DFT results

| formula | space group | case | method | remark | result | experimental value |
|---|---|---|---|---|---|---|
| NiGa5 | No. 140 | Au(Ni), 1 in 4 | GGA-PBEsol | doubtful | DOS near EF (about ±0.4 eV) 0.234 states/eV per atom | - |
| Ca2Zn7Al | No. 115 | - | r²SCAN | - | DOS near EF (about ±0.4 eV) 0.422 states/eV per atom | - |
| CaAu7 | No. 225 | neutral V(Ca), 32-atom cell | r2SCAN+SOC | - | DOS near EF (about ±0.4 eV) 0.342 states/eV per atom | - |
| SrAg4Zn | No. 187 | Cu(Ag) (8-fold site), 1 in 24 | r²SCAN | - | DOS near EF (about ±0.4 eV) 0.382 states/eV per atom | - |
| beta-CoAl | - | - | WC | - | DOS near EF (about ±0.4 eV) 0.475 states/eV per atom | - |
| Ba2Au3Zn4Sn | No. 21 | Cd(Zn) (site 2 of 3), 1 in 12 | r2SCAN+rVV10 | - | DOS near EF (about ±0.4 eV) 0.476 states/eV per atom | - |
| Hf2Zr2C3 | P-1 | neutral Zr vacancy, 28-atom cell | r²SCAN | - | DOS near EF (about ±0.4 eV) 0.328 states/eV per atom | - |
| ZrNb2MoN4 | No. 156 | - | HSE | - | DOS near EF (about ±0.4 eV) 0.283 states/eV per atom | - |
| LaAl3Si | No. 107 | Ga(Al) (5-fold site), 1 in 15 | vdW-DF-cx | - | DOS near EF (about ±0.4 eV) 0.450 states/eV per atom | - |
| Sc3As2 | No. 62 | neutral V(As) (7-fold site), 40-atom cell | r²SCAN | - | DOS near EF (about ±0.4 eV) 0.773 states/eV per atom | - |
| Al2PAs | C2/m | Ge substituting for P, 1 in 12 | MVS | - | DOS near EF (about ±0.4 eV) 0.186 states/eV per atom | - |
| W2MoVSe8 | No. 25 | neutral v(W) (site 2 of 2), 24-atom cell | rev-vdW-DF2 | - | DOS near EF (about ±0.4 eV) 0.649 states/eV per atom | - |
| ScMnFe4 | No. 216 | Ru(Fe), 1 in 16 | r²SCAN | - | DOS near EF (about ±0.4 eV) 1.014 states/eV per atom; spin polarization around the Fermi energy -42.83 %; total spin moment per cell 48.46 μB; largest on-site spin moment 3.834 μB | - |
| Ba2In2AsP | Pmn21 | - | sX-LDA | - | DOS near EF (about ±0.4 eV) 0.172 states/eV per atom | - |
| Ta6C5 | No. 12 | - | GGA-PBEsol | - | DOS near EF (about ±0.4 eV) 0.314 states/eV per atom | - |
| ScAgZnAl | F-43m | - | WC | - | DOS near EF (about ±0.4 eV) 0.323 states/eV per atom | - |
| L12 VCo3 | - | Nb(Co), 16.7% Nb | BEEF-vdW | - | DOS near EF (about ±0.4 eV) 1.112 states/eV per atom | - |
| Ca3Cu8Ga3 | No. 2 | - | HSE | - | DOS near EF (about ±0.4 eV) 0.333 states/eV per atom | - |
| BaPd2Bi3 | No. 166 | neutral V(Ba), 24-atom cell | GGA-PBEsol | - | DOS near EF (about ±0.4 eV) 0.491 states/eV per atom | - |
| SrIrZn2 | No. 194 | Li(Zn), 1 in 16 | r2SCAN+SOC | - | DOS near EF (about ±0.4 eV) 0.519 states/eV per atom | - |
| Ta4MoSe10 | Cm | neutral Se vacancy (site 1 of 10), 45-atom cell | HSE06+D3(BJ) | - | DOS near EF (about ±0.4 eV) 0.399 states/eV per atom | - |
| Ti2NbAl9 | No. 71 | neutral N(i), 36-atom cell | r²SCAN | - | DOS near EF (about ±0.4 eV) 0.293 states/eV per atom | - |
| Rh2Pd | No. 139 | - | r2SCAN+rVV10 | - | DOS near EF (about ±0.4 eV) 1.554 states/eV per atom | - |
| Ti2MoPd | No. 225 | neutral Pd(Ti), 32-atom cell | r²SCAN | - | DOS near EF (about ±0.4 eV) 0.646 states/eV per atom | - |
| La5Zn3 | No. 123 | - | r²SCAN | - | DOS near EF (about ±0.4 eV) 1.021 states/eV per atom | - |
| Ti2Ir6B | No. 225 | neutral V(Ir), 36-atom cell | HSE | - | DOS near EF (about ±0.4 eV) 0.269 states/eV per atom | - |
| 6R-TaS2 | No. 160 | I(S) (site 1 of 4), 2.78% I | r2SCAN+rVV10 | doubtful: the cells may differ in a second way, such as a distortion that only some of them made, so their differences needn't come from the stated change | DOS near EF (about ±0.4 eV) 0.435 states/eV per atom | - |
| TaSi2 | P3212 | Pt substituting for Si, 1 in 18 | r2SCAN+D3(BJ) | - | DOS near EF (about ±0.4 eV) 0.290 states/eV per atom | - |
| AlB2-type VB2 | - | Ta(V), 1 in 8 | DFT-LDA | - | DOS near EF (about ±0.4 eV) 0.410 states/eV per atom | - |
| D03 Fe3Ge | - | - | DFT-LDA | - | DOS near EF (about ±0.4 eV) 0.969 states/eV per atom; spin polarization around the Fermi energy -7.88 %; largest on-site spin moment 2.466 μB | Fe3Ge (Pm-3m): ordered moment 2.2 μB (for Fe, by magnetisation measurements) |
| NbMo3S3Se5 | No. 8 | neutral V(S) (next to 3 Mo), 24-atom cell | r2SCAN+rVV10 | - | DOS near EF (about ±0.4 eV) 0.355 states/eV per atom | - |
| Au4In7Bi | No. 215 | - | GGA-PBEsol | - | DOS near EF (about ±0.4 eV) 0.343 states/eV per atom | - |